Computed values

When ordered Mo0.5W0.5Se3 in P4mm, tetragonal is calculated with PBE, the D_calc is 4.146 g/cm^3, the average nearest-neighbor distance ⟨dNN⟩ is 2.353 Å, the cell length a is 6.689 Å, the unit cell dimension c is 6.745 Å and the mean first-shell distance ⟨R⟩ for the Se site is 2.414 Å. We ran TPSS on ordered In0.5Ga0.25Al0.25Sb in P3m1, trigonal ((11-20) biaxial strain, ε = -1.2%) and found that its DOS near EF (about ±0.2 eV) is 0.022 states/eV per atom. We ran PBEsol on TaNbCN in P63mc (-1.6% biaxial strain in the (0001) plane) and found that its calculated bandgap is 0.00 eV. We ran PBE on ordered Ta0.5Nb0.5SbO5 in Pm, monoclinic ((100) biaxial strain, ε = -1.5%) and found that its calculated minimum vertical band gap is 2.115 eV. We ran MACE-MPA-0 (machine-learned potential) on Fe2Co3Ni in P3m1, trigonal and found that its average volume per atom is 11.4 Å³ per atom. We ran HSE06 on ScAlN2 in P4/mmm and found that its calculated bandgap is 1.87 eV. We ran r²SCAN on a sheet of GeSe (+2.25% uniaxial strain along a shortest lattice vector) and found that its calculated minimum vertical band gap is 1.047 eV. When VWO5 in Pmn2_1, orthorhombic is calculated with WC, the net magnetic moment μ is 0.14 μB per atom. When InAlPSb in P3m1 is calculated with MS2 (remark: doubtful: it includes the strain energy of another functional's geometry), the formation energy from the elements is -0.24 eV per atom. We ran LDA on LiH2AlCO5 in Imma, orthorhombic (remark: doubtful) and found that its hole conductivity effective mass (directional harmonic mean) is 3.158 mₑ. We ran PBE on CrAl2B6 in R-3m, rhombohedral and found that its average volume per atom is 8.1 Å³ per atom. We ran PBE on ZnPb4SSe4 in I4mm, tetragonal and found that its D_calc is 7.356 g/cm^3, its average nearest-neighbor distance ⟨dNN⟩ is 2.758 Å, its cell length a is 4.325 Å, its unit cell dimension c is 29.98 Å and its ⟨dNN⟩ (Zn site, 6-fold coordination) is 2.884 Å. Measurements on CuIr2S4 (Fd-3m) find a volume of 17.05 Å³/atom (295 K, diffraction). When thiospinel CuIr2S4 in Fd-3m is calculated with r²SCAN, the average volume per atom is 17.2 Å³ per atom. We ran GFN1-xTB (tight binding) on SbAl3P3As in Pmm2 and found that its lowest q = 0 optical phonon frequency ν_opt (minus sign if imaginary) is -77.30 1/cm. When Pb2BiTaO6 in Amm2, orthorhombic is calculated with SevenNet-0+D3(BJ) (machine-learned potential), the lowest q = 0 optical phonon frequency ν_opt (minus sign if imaginary) is 40.89 1/cm. When BP (F-43m) is measured, the smallest direct gap is 4.25 eV (film, photo- and electroreflectance). We ran HSE06 on zinc-blende boron monophosphide and found that its calculated minimum vertical band gap is 4.371 eV. When SrAl2ZrO6 in I-42m, tetragonal (pressurized to 2.5 GPa) is calculated with rigid-ion Morse (force field), the average volume per atom is 10.2 Å³ per atom. We ran LAK on PbSnTe2 in Pmma, orthorhombic (+1% biaxial (001) strain at constant perpendicular cell length) (remark: doubtful) and found that its DOS near EF (about ±0.2 eV) is 0.054 states/eV per atom. We ran PBEsol0 on a nanosheet of BSb (boron antimonide) and found that its calculated bandgap is 1.09 eV. When MnFePd3Co3 in P2/m, monoclinic is calculated with PET-OMat-S (machine-learned potential), the average volume per atom is 13.1 Å³ per atom. We ran LDA on TiNbRu2 in Fm-3m, cubic and found that its average volume per atom is 14.5 Å³ per atom. When Si5Ge3Sn2 in R3m (+1.5% biaxial strain in the (0001) plane) is calculated with PBE, the cell length a is 4.142 Å, the unit cell dimension c is 50.07 Å, the D_calc is 3.990 g/cm^3, the average nearest-neighbor distance ⟨dNN⟩ is 2.472 Å, the distance from tin to the closest atom in its first coordination shell is 2.599 Å and the distance from tin to the furthest atom in its first coordination sphere is 2.628 Å. We ran SevenNet-0 (machine-learned potential) on PbB2SnO6 in R-3 and found that its bulk modulus is 100 GPa. When NbTiSe4 in Pmn21 is calculated with r²SCAN (remark: doubtful: the cells may differ in a second way, such as a distortion that only some of them made, so their differences needn't come from the stated change), the unit cell dimension b is 13.01 Å and the unit cell dimension c is 5.810 Å. When Sc4IrPtGa2 in R-3m (-0.8% biaxial strain in the (0001) plane) is calculated with PBEsol, the cell length a is 4.584 Å, the unit cell dimension c is 22.78 Å, the D_calc is 8.488 g/cm^3, the average nearest-neighbor distance ⟨dNN⟩ is 2.808 Å, the distance from scandium to the closest atom in its first coordination shell is 2.804 Å and the distance from scandium to the furthest atom in its first coordination sphere is 2.872 Å. We ran PBE+SOC on RbGeI3 (rubidium germanium triiodide) in Pm-3m, cubic and found that its VRH shear modulus G is 9.80 GPa, its modulus of elasticity (Hill average) is 24.84 GPa, its C11 is 39.83 GPa, its C12 is 6.78 GPa and its C44 is 6.81 GPa. We ran PBEsol on HfSn3O8 in Pmmm (+4.5% biaxial strain in the (010) plane) and found that its average volume per atom is 13.2 Å³ per atom. When LaYAlGaO6 in R3, rhombohedral ((0001) biaxial strain, ε = -3%) is calculated with PBE, the electron band mass is 3.01 mₑ. When La3AlP in Pm-3m, cubic is calculated with PBE, the calculated bandgap is 0.00 eV. When rhombohedral AsI3 in R-3 (on the lattice of SbI3) is calculated with PBE+D3(BJ), the average nearest-neighbor distance ⟨dNN⟩ is 2.784 Å and the ⟨dNN⟩ (As site, 6-fold coordination) is 2.913 Å. When ordered Hf0.25Ti0.75O2 in Cm, monoclinic is calculated with PBEsol, the average volume per atom is 12.0 Å³ per atom. We ran HSE06@PBE on SnGeSi4N8 in Pm and found that its calculated minimum vertical band gap is 4.149 eV.